Calculated properties

- Fe4LaSb12 in Im-3, cubic: r2SCAN+rVV10 longitudinal acoustic velocity (v_L) 4.59 km/s, transverse sound velocity 2.89 km/s, Debye temperature 334 K [experimental value: longitudinal speed of sound 4.6 km/s (skutterudite, 298 K, 99% dense), transverse speed of sound 2.71 km/s (skutterudite, 298 K, 99% dense), Debye temperature 314 K (polycrystal, calorimetric, relaxation calorimetry)]
- NiLa in Cmcm, orthorhombic: r2SCAN meta-GGA mean atomic volume 22.7 A^3/atom